rutile CoF2: theory against experiment

Electronic dielectric constant: calculated: HSE06 2.41; r2SCAN+U and HSE06 2.41; r2SCAN+U shifted to the HSE06 gap 2.38 | expt.: 2.25 (rutile, single crystal, in the basal plane, 300 K, infrared reflectivity)
Curie-Weiss temperature: calculated: r2SCAN+U -55 K; r2SCAN+U fit to orders -55 K; r2SCAN+rVV10 fit to orders -75 K | expt.: -50 K (rutile, Curie-Weiss fit above about 50 K); -52.7 K (rutile, magnetic susceptibility); -53 K
Néel temperature: calculated: r2SCAN+U 28 K; r2SCAN+U fit to orders, Monte Carlo 28 K; r2SCAN+rVV10 fit to orders, Monte Carlo 32 K | expt.: 37.7 K (specific heat anomaly); 38 K (by inelastic neutron scattering, on a powder)